Computed values

The (110) surface of TaMoNiAl (space group F-43m) (6.5 Å film) was studied in DFT-LDA, where its electron work function equals 4.47 eV.
Within r2SCAN meta-GGA, cubic Ta$_3$Sr$_4$LiO$_{12}$ (space group Im-3m, cubic) is found to have a mean atomic volume of 13.0 Å^3/atom.
A molybdenum dopant on a hafnium site in tetragonal ZnNiRhHf (space group I-4m2, tetragonal) (substituted fraction x = 1/8) was studied in MACE-MPA-0 (machine-learned potential), where its substitution energy equals 1.93 eV.
cubic Sn$_4$Au$_3$AgSb$_4$ (space group P-43m, cubic) was studied in MACE-MPA-0 (machine-learned potential), where its mean atomic volume equals 27.1 Å^3/atom.
Within HSE12, the (100) surface of AgCd2GaS4 (space group I-42m) (14.4 Å film) is found to have a computed minimum direct energy gap of 2.544 eV. Experiment gives bulk AgCd2GaS4 (Pmn21) a band gap of 2.28 eV (single crystal, 297 K, optical absorption edge).
Within vdW-DF-cx, Sn substituting for Al in CaScAu4Al2 (space group R-3m) (1 in 8) is found to have an electronic DOS in a window of about ±0.4 eV centered on the Fermi energy of 0.399 states/eV per atom.
A sulfur dopant on a phosphorus site (next to 2 Al and 2 In) in monoclinic Al$_2$In$_4$N$_3$P$_3$ (space group Cm, monoclinic) (substituted fraction x = 1/9) was studied in r2SCAN meta-GGA, where its unit-cell parameter a equals 6.432 Å, its cell length b equals 11.15 Å, its lattice parameter c equals 6.160 Å, its ⟨d$_{NN}$⟩ (dopant site, 4-fold coordination) equals 2.445 Å and its relative change in volume per atom equals 0.318 %.
Within r2SCAN meta-GGA, Cd5HgTe6 (space group C2) is found to have an electron band mass of 0.07 mₑ.
Within HSE06 hybrid DFT, a slab cut parallel to the (110) plane of Sn (thickness ~8 Å, Si replacing the outermost Sn atoms) is found to have a computed VBM–CBM gap of 0.00 eV.
Within DFT (PBEsol), double perovskite NbGdSr$_2$O$_6$ is found to have a Voigt–Reuss–Hill shear modulus of 70.50 GPa, an aggregate Young's modulus Y (VRH) of 181.5 GPa, a largest single-site spin moment (m$_{max}$) of 6.831 Bohr magnetons and a ν (Hill average) of 0.287.
Within HSE06 hybrid DFT, monoclinic NiVGe(100) surface (space group P2$_1$/m, monoclinic) (t$_{film}$ = 10.9 Å) (remark: doubtful: it includes the strain energy of another functional's geometry) is found to have an E$_{surf}$ of 1.85 J/m2.
A neutral palladium self-interstitial in hexagonal InPdPtY (space group P6$_3$mc, hexagonal) (32 atoms per supercell, pure elements as reference) was studied in DFT (PBEsol), where its E$_f$ equals -0.22 eV.
Within DFT-LDA, half-Heusler BiAuCa (remark: doubtful: it includes the strain energy of another functional's geometry) is found to have a ΔH$_f$ of -0.73 eV atom⁻¹.
Within DFT-LDA, In substituting for Zn in Cd3ZnS3Se (space group Cm) (1 in 4) (remark: doubtful: it includes the strain energy of another functional's geometry) is found to have a substitution energy of 1.04 eV.
Within HSE06 hybrid DFT, tetragonal Ni$_2$RuW(100) surface (space group I-4m2, tetragonal) (t$_{film}$ = 7.4 Å) (remark: doubtful: it includes the strain energy of another functional's geometry) is found to have an E$_{surf}$ of 3.08 J/m2.
A sodium dopant on a cesium site in cubic K$_2$CsSb (substituted fraction x = 1/8) was studied in r2SCAN meta-GGA, where its substitution energy equals 0.58 eV.
A cobalt dopant on a rhodium site (9-fold site) in hexagonal Al$_5$Rh$_2$ (space group P6$_3$/mmc, hexagonal) (substituted fraction x = 1/8) was studied in r2SCAN meta-GGA, where its substitution energy equals 1.13 eV.
A tungsten dopant on a manganese site in CsCl-type MnNi (6.25% W doping) was studied in r2SCAN meta-GGA, where its electronic DOS in a window of about ±0.4 eV centered on the Fermi energy equals 0.585 states/eV per atom, its spin polarisation near the Fermi level equals -47.95 %, its total spin magnetic moment of the cell equals 72.61 Bohr magnetons and its largest single-site spin moment (m$_{max}$) equals 3.882 Bohr magnetons.
MoWVReS8 (space group Cm) was studied in rVV10, where its mean atomic volume equals 18.2 Å^3/atom.
orthorhombic VCa$_2$O$_4$ (space group Pbam, orthorhombic) was studied in HSEsol, where its magnetic moment equals 0.14 Bohr magnetons per atom.
The (11-20) surface of TaMo5 (space group P-3m1) (8.9 Å film) was studied in HSE06 hybrid DFT, where its electron work function equals 4.65 eV.
The (100) surface of Ag2AlBO4 (space group I-4) (7.2 Å film) was studied in DFT-LDA (remark: doubtful: it includes the strain energy of another functional's geometry), where its E$_{surf}$ equals 1.66 J/m2.
Within r2SCAN meta-GGA, a neutral carbon-site vacancy (next to 6 V) in rhombohedral TiVCN (space group R3m, rhombohedral) (supercell size: 32 atoms) is found to have a mean radial shift ⟨Δr⟩ of the defect's first neighbours (negative if inward) of 0.122 Å and a maximum host-atom displacement of 0.143 Å.
hexagonal Co$_3$FeY$_2$ (space group P6$_3$/mmc, hexagonal) was studied in DFT (PBEsol), where its electronic DOS in a window of about ±0.4 eV centered on the Fermi energy equals 1.145 states/eV per atom, its spin polarisation near the Fermi level equals -38.76 %, its Voigt–Reuss–Hill shear modulus equals 35.67 GPa, its aggregate Young's modulus Y (VRH) equals 97.29 GPa, its c$_{11}$ equals 173.1 GPa and its c$_{12}$ equals 101.0 GPa.
A tin dopant on an antimony site in orthorhombic K$_4$Cu$_2$SbBi (space group Amm2, orthorhombic) (substituted fraction x = 1/4) was studied in HSE06 hybrid DFT, where its computed widest gap in the density of states around E$_F$ equals 0.377 eV and its computed HOMO-LUMO energy gap ΔE$_{HL}$ equals 0.000 eV.
A neutral Pd-on-Se antisite in Pd2Se3 (space group R-3c) (30-atom cell) was studied in r2SCAN meta-GGA, where its electronic DOS in a window of about ±0.4 eV centered on the Fermi energy equals 0.512 states/eV per atom.
A neutral interstitial oxygen atom in tetragonal Al$_4$NiCo$_3$ (space group P4/mmm, tetragonal) (32 atoms per supercell, pure elements as reference) was studied in DFT (PBEsol), where its E$_f$ equals -0.12 eV.
A neutral palladium-site vacancy (next to 8 Pd and 4 Zr) in tetragonal GaPd$_6$Zr (space group P4/mmm, tetragonal) (32 atoms per supercell, pure elements as reference) was studied in HSE06 hybrid DFT (remark: doubtful: it includes the strain energy of another functional's geometry), where its E$_f$ equals 2.27 eV.
Within DFT (PBEsol), orthorhombic AlScGe(010) surface (space group Cmcm, orthorhombic) (t$_{film}$ = 9.8 Å) is found to have an electron work function of 2.99 eV.
Within DFT (PBEsol), a neutral interstitial hydrogen atom in orthorhombic Ti$_4$La$_3$O$_{12}$ (space group Amm2, orthorhombic) (supercell size: 38 atoms) is found to have an electronic DOS in a window of about ±0.4 eV centered on the Fermi energy of 0.292 states/eV per atom.
Within DFT (PBEsol), a neutral interstitial hydrogen atom in tetragonal IrThSi$_3$ (space group I4mm, tetragonal) (-2% biaxial epitaxial strain on (001) (ordered-phase indexing), 25-atom simulation cell) is found to have a maximum host-atom displacement of 0.098 Å.
Within DFT (PBEsol), a zinc dopant on a gallium site in rhombohedral GaFeRuMn (space group R3m, rhombohedral) (substituted fraction x = 1/8) is found to have a substitution energy of 0.98 eV.